Calculated properties

Q: What does r²SCAN give for C substituting for N in Li2PNO2 (space group Cmc21) (25% C)?
A: The calculated widest gap near the Fermi level is 4.094 eV and the calculated gap between filled and empty levels is 1.820 eV.

Q: What does PBEsol give for N at the O position in low quartz (SiO₂) (16.7% N)?
A: The calculated widest gap near the Fermi level is 4.096 eV and the calculated gap between filled and empty levels is 0.493 eV.
When undoped SiO2 (quartz, P3121) is measured, the band gap is 9.0 eV (approximate).

Q: What does HSEsol give for N at the O position in Cu₂SrO₂ (space group I4₁/amd) (25% N)?
A: The calculated widest gap near the Fermi level is 1.053 eV, the calculated gap between filled and empty levels is 0.783 eV, the net spin moment of the cell is 1 μB and the largest spin moment on one atom is 0.399 μB.
As measured, undoped Cu2SrO2 (I41/amd) has a band gap of 3.34 eV (polycrystal, spectroscopic ellipsometry).

Task: estimate the HSE06 result for a neutral O vacancy (next to 1 La, 2 Lu and 1 Y) in YLuLa₂O₆ (space group Pm) (30-atom cell).
Answer: calculated widest gap near the Fermi level 3.931 eV and calculated gap between filled and empty levels 1.295 eV

Q: What does PBEsol give for a neutral O self-interstitial in SnSiO₄ (space group Cmmm) (24-atom cell)?
A: The calculated widest gap near the Fermi level is 2.254 eV and the calculated gap between filled and empty levels is 2.254 eV.

Q: What does HSEsol give for a neutral S-on-Li antisite in LiAlS2 (space group P3m1) (36-atom cell)?
A: The calculated widest gap near the Fermi level is 1.737 eV, the calculated gap between filled and empty levels is 0.000 eV, the net spin moment of the cell is 1 μB and the largest spin moment on one atom is 0.033 μB.

Task: estimate the LAK result for a neutral Mg vacancy in MgO (54-atom cell).
Answer: calculated widest gap near the Fermi level 5.459 eV and calculated gap between filled and empty levels 0.000 eV
When undoped MgO (magnesia, Fm-3m) is measured, the band gap is 7.8 eV.

Task: estimate the PBE+D3 result for Mg at the Bi position (next to 1 Se and 5 Te) in BiSbSeTe₂ (space group P1) (1 in 6).
Answer: calculated widest gap near the Fermi level 0.239 eV and calculated gap between filled and empty levels 0.000 eV

Q: What does HSE06 give for a sheet of MgAl2H8?
A: The calculated widest gap near the Fermi level is 5.927 eV and the calculated gap between filled and empty levels is 5.927 eV.

Task: estimate the PBE+D3 result for Zn₅MgO₆ (space group P3m1).
Answer: calculated widest gap near the Fermi level 0.820 eV and calculated gap between filled and empty levels 0.820 eV

Q: What does HSEsol give for a sheet of GaSe?
A: The calculated widest gap near the Fermi level is 2.616 eV and the calculated gap between filled and empty levels is 2.616 eV.

Task: estimate the HSE06@PBE result for a neutral S vacancy in 2H-MoS₂ (24-atom cell).
Answer: calculated widest gap near the Fermi level 0.763 eV and calculated gap between filled and empty levels 0.763 eV

Q: What does PBE give for AlGaO₃ (space group Cm)?
A: The calculated widest gap near the Fermi level is 3.207 eV and the calculated gap between filled and empty levels is 3.207 eV.
In the lab, AlGaO3 (alloy, R-3c) shows a band gap of 6.45 eV (film, XPS energy-loss onset).

Q: What does revTPSS give for Mg₂GeSiN₄ (space group Pc)?
A: The calculated widest gap near the Fermi level is 3.218 eV and the calculated gap between filled and empty levels is 3.218 eV.

Q: What does HSE06 give for WPbO₄ (space group C2/c)?
A: The calculated widest gap near the Fermi level is 4.181 eV and the calculated gap between filled and empty levels is 4.181 eV.
When WPbO4 (scheelite, I41/a) is measured, the band gap is 3.9 eV.

Q: What does PBE+D3(BJ) give for a neutral Se-on-S antisite (next to 3 Zr) in SnZrS₂Se₂ (space group P3m1) (24-atom cell)?
A: The calculated widest gap near the Fermi level is 0.324 eV and the calculated gap between filled and empty levels is 0.324 eV.

Task: estimate the PBE result for Zn substituting for Al (site 3 of 3) in InGaAl3As5 (space group R3m) (1 in 12).
Answer: calculated widest gap near the Fermi level 0.451 eV and calculated gap between filled and empty levels 0.000 eV

Q: What does PBE give for a neutral Ta vacancy in TaNbO5 (space group Cm) (28-atom cell)?
A: The calculated widest gap near the Fermi level is 1.608 eV.

Task: estimate the WC result for O at the F position in matlockite-type SrFCl (25% O).
Answer: calculated widest gap near the Fermi level 4.750 eV and calculated gap between filled and empty levels 0.359 eV

Task: estimate the HSE06@PBE result for a neutral O vacancy (next to 1 Ge and 2 Si) in SnGeSi₂O₈ (space group Cmm2) (24-atom cell).
Answer: calculated widest gap near the Fermi level 3.077 eV and calculated gap between filled and empty levels 3.077 eV

Task: estimate the PBEsol result for Cu at the Zn position in ZnN₂H₄Se (space group P2₁) (1 in 4).
Answer: calculated widest gap near the Fermi level 1.985 eV and calculated gap between filled and empty levels 0.000 eV

Q: What does r²SCAN give for a neutral Sb-on-As antisite in Al₂SbAs (space group P4̄m2) (32-atom cell)?
A: The calculated widest gap near the Fermi level is 1.120 eV and the calculated gap between filled and empty levels is 1.120 eV.

Q: What does HSEsol give for h-ScN (space group P6₃/mmc)?
A: The calculated widest gap near the Fermi level is 1.396 eV and the calculated gap between filled and empty levels is 1.396 eV.
When ScN (rock salt, Fm-3m) is measured, the band gap is 1.2 eV (ARPES).

Task: estimate the r²SCAN result for MgZnO2 (space group P3m1).
Answer: calculated widest gap near the Fermi level 2.291 eV and calculated gap between filled and empty levels 2.291 eV
Experimentally, Mg0.5Zn0.5O (alloy) has a band gap of 4.5 eV (film, metastable solid solution).

Task: estimate the B3LYP result for C at the N position (next to 1 Al and 3 Ga) in AlGaN₂ (space group P3m1) (1 in 18).
Answer: calculated widest gap near the Fermi level 3.298 eV, calculated gap between filled and empty levels 0.000 eV, net spin moment of the cell 1 μB and largest spin moment on one atom 0.262 μB

Task: estimate the PBEsol result for the neutral H interstitial in HgCdMgS₃ (space group P3m1) (24-atom cell).
Answer: calculated widest gap near the Fermi level 0.698 eV and calculated gap between filled and empty levels 0.000 eV

Task: estimate the AM05 result for CsCl-type CsH.
Answer: calculated widest gap near the Fermi level 2.490 eV and calculated gap between filled and empty levels 2.490 eV
In experiments on CsH (Fm-3m), the band gap is 4.4 eV (at zero pressure).

Q: What does HSE06 give for Al₃ScO₆ (space group R3)?
A: The calculated widest gap near the Fermi level is 7.118 eV and the calculated gap between filled and empty levels is 7.118 eV.

Task: estimate the r2SCAN+D3(BJ) result for SeS2 (space group C2).
Answer: calculated widest gap near the Fermi level 1.582 eV and calculated gap between filled and empty levels 1.582 eV

Q: What does WC give for HgCdAsI (space group R3m)?
A: The calculated widest gap near the Fermi level is 0.454 eV and the calculated gap between filled and empty levels is 0.000 eV.

Task: estimate the PBE result for a neutral Al vacancy in Ga₃AlN₄ (space group P3m1) (32-atom cell).
Answer: calculated widest gap near the Fermi level 1.075 eV and calculated gap between filled and empty levels 0.110 eV
As measured, Al0.25Ga0.75N (alloy, amorphous) has an optical gap of 4.1 eV (film, from transmission cutoff near 300 nm, UV-visible transmission).

Q: What does PBE0 give for a neutral S vacancy (site 3 of 4) in Sb₄S₄BrI₃ (space group Pm) (24-atom cell)?
A: The calculated widest gap near the Fermi level is 2.700 eV and the calculated gap between filled and empty levels is 2.700 eV.